First-principles data

Within DFT (r2SCAN), MgZn₂Hg₂Te₅ (Cm, #8) is found to have a volume of 32 Å3/atom.

Within DFT (r2SCAN), orthorhombic SrCuO₂ (at p = 5 GPa) is found to have a volume of 14 Å3/atom.

Within DFT-PBEsol, Nb₂CoAl₄ (Cm, #8) ((010)-layered antiferromagnetic order) is found to have a volume of 15 Å3/atom.

MnNi₂Al (P4/mmm, #123) was studied in PET-OMat-S (machine-learned potential), where its volume equals 12 Å3/atom.

Within HSE06+D3(BJ), Nb₂Se (P4/nmm, #129) is found to have a volume of 17 Å3/atom. In the lab, Nb2Se (C2/m) shows a volume of 18.51 Å³/atom (diffraction).

Within DFT (r2SCAN), WPtNi₂Al₄ (R3m, #160) is found to have a volume of 13 Å3/atom.

K2AuI3Br2 (P-1) was studied in hybrid DFT (HSE06), where its volume equals 41 Å3/atom.

Sc4CSeS2 (F222) was studied in PET-OMAD-S (machine-learned potential), where its volume equals 17 Å3/atom.

MnB2GeO6 (R-3) (no spin) was studied in DFT (r2SCAN), where its volume equals 8 Å3/atom.

Gd₂InO₂ (I4/mmm, #139) was studied in PET-OMat-S (machine-learned potential), where its volume equals 22 Å3/atom.

C₂H₂N₂O (Pnma, #62) was studied in MACE-MPA-0+D3(BJ) (machine-learned potential), where its volume equals 12 Å3/atom.

aluminum selenide (Al₂Se₃) (I4₁md, #109) was studied in DFT-PBEsol, where its volume equals 27 Å3/atom. Experiment gives Al2Se3 (Cc) a volume of 24.63 Å³/atom (diffraction).

Bi₂Sb₂Te₃S₃ (Pm, #6) was studied in HSE06+D3, where its volume equals 30 Å3/atom.

GaB₂NSb₂ (P3m1, #156) was studied in DFT (LDA), where its volume equals 16 Å3/atom.

MnPt₅Sb (P4/mmm, #123) was studied in MACE-MPA-0 (machine-learned potential), where its volume equals 17 Å3/atom.

Within DFT (r2SCAN), Ti₂WMoCo₈ (P3m1, #156) (remark: doubtful) is found to have a volume of 12 Å3/atom.

In₅N₃As₂ (C2, #5) was studied in DFT (r2SCAN), where its volume equals 20 Å3/atom.

Zr₃NiLiCuAl₃ (P6̄2c, #190) (at p = 3 GPa) was studied in DFT (r2SCAN), where its volume equals 16 Å3/atom.

Within PET-MAD-S 1.6 (machine-learned potential), Cu₂MgCl₄ (Aem2, #39) (at p = 2 GPa) is found to have a volume of 21 Å3/atom.

Ca₃Mg₂Au₂P₄ (P3̄m1, #164) was studied in DFT (LDA), where its volume equals 20 Å3/atom.

TlInCl6 (C2) was studied in HSE06+D3, where its volume equals 29 Å3/atom.

C₂₀H₁₇N₃O₃ (P1, #1) (at p = 1.5 GPa) was studied in rVV10, where its volume equals 9 Å3/atom. Measurements on C20H17N3O3 (P1) at ambient pressure find a volume of 10.45 Å³/atom (293 K, diffraction).

Within rev-vdW-DF2, W₂SSe₂Te (P3m1, #156) (+0.8% (0001) biaxial strain) is found to have a volume of 21 Å3/atom.

Within DFT-PBEsol, Rb₃NiO₂ (P4₂/mnm, #136) (uniaxially strained by +2.25% along [110]) is found to have a volume of 24 Å3/atom.